Crystal  Space group  observed  Method  Remark  Spin moment per Ir atom [Bohr magnetons]
α-Li₂IrO₃  C2/m, No. 12  ordered moment = 0.4 μB (for Ir, 5.9 K, neutron powder diffraction)  AM05  -  0.00
ZrIr  Pm3̄m, No. 221  -  rev-vdW-DF2  -  0.00
B2 YIr  Pm3̄m, No. 221  -  HSE06+D3  -  0.27
Na₂IrO₃  C2/m, No. 12  ordered moment = 0.22 μB (single crystal, for Ir, single-crystal neutron diffraction)  PBE  -  0.45
HoIr  Pm3̄m, No. 221  -  PBE+D3  4f moments left out  0.00
B2 LuIr  Pm3̄m, No. 221  -  LDA  -  0.00
rutile IrO₂  -  -  revTPSS  -  0.00